DFT results

We ran a Pourbaix diagram (r²SCAN, with tabulated energies of ions and oxides) on Gd<sub>4</sub>La<sub>2</sub>O<sub>9</sub> (C2/m, no. 12) (pH: 7) and found that its thermodynamic driving force for aqueous decomposition at pH 7 and a potential of 1.76 V is 0.35 eV/atom, its fraction of atoms, not counting oxygen and hydrogen, that pass into solution or the gas phase at pH 7 and a potential of 1.76 V is 100 % and its volume of oxygen-bearing solid decomposition products relative to the original volume at 1.76 V and pH 7 is 0.0.